First-principles data

PrScO3 (space group Pnma) by r2SCAN -> formation energy per atom -3.77 eV/atom
PbB₄O₇ (space group Pmn2₁) by r2SCAN -> formation energy per atom -2.42 eV/atom [experimental value: formation enthalpy -2.468 eV/atom (298 K)]
Ba₄Hf₃S₁₀ (space group I4/mmm) by r2SCAN+rVV10 -> formation energy per atom -2.19 eV/atom
BaMgPF (space group P4/nmm) by r2SCAN -> formation energy per atom -2.31 eV/atom
pyrochlore Hg₂Ni₂OF₆ by r2SCAN+U -> formation energy per atom -1.84 eV/atom
marcasite-type OsP₂ by r2SCAN -> formation energy per atom -0.61 eV/atom [experimental value: formation enthalpy -0.477 eV/atom (298 K)]
Ba6Re2ON6 (space group R-3) by r2SCAN -> formation energy per atom -1.15 eV/atom
tetragonal LaOCl (space group P4/nmm) by r2SCAN -> formation energy per atom -3.51 eV/atom [experimental value: formation enthalpy -243.8 kcal/mol (298 K)]
SrPdPt₂O₆ (space group Cmmm) by r2SCAN -> formation energy per atom -1.18 eV/atom
BaPbO₃ (space group Imma) by r2SCAN -> formation energy per atom -1.92 eV/atom
ordered Ba₀.₅Sr₀.₅AgSeF (space group P4mm) by r2SCAN -> formation energy per atom -2.27 eV/atom
WMo₂Se₂S₄ (space group P3m1) by r2SCAN+rVV10 -> formation energy per atom -0.87 eV/atom
Cu₂F₅ (space group C2/c) by r2SCAN -> formation energy per atom -1.73 eV/atom
SrAlGeH (space group P3m1) by r2SCAN -> formation energy per atom -0.61 eV/atom
LiNb2O5 (space group Cmcm) by r2SCAN -> formation energy per atom -2.75 eV/atom
Zr₆C₅O (space group C2/m) by r2SCAN -> formation energy per atom -1.38 eV/atom
Ca₄HoO(BO₃)₃ (space group Cm) by r2SCAN -> formation energy per atom -3.24 eV/atom
BaVSi2O7 (space group Cmcm) by r2SCAN+U -> formation energy per atom -3.08 eV/atom
LiMnF4·H2O (space group Pnma) by r2SCAN+U -> formation energy per atom -2.33 eV/atom
SnC₂O₄ (space group C2/c) by r2SCAN+rVV10 -> formation energy per atom -1.26 eV/atom
ordered MgTe₀.₅S₀.₅ (space group P3m1) by r2SCAN+rVV10 -> formation energy per atom -1.27 eV/atom
GdTa₃O₉ (space group C2/m) by r2SCAN -> formation energy per atom -3.28 eV/atom
alpha-Na₃AlH₆ by r2SCAN -> formation energy per atom -0.27 eV/atom [experimental value: formation enthalpy -238 kJ/mol]
AlGeO₃ (space group P-31m) by r2SCAN -> formation energy per atom -2.46 eV/atom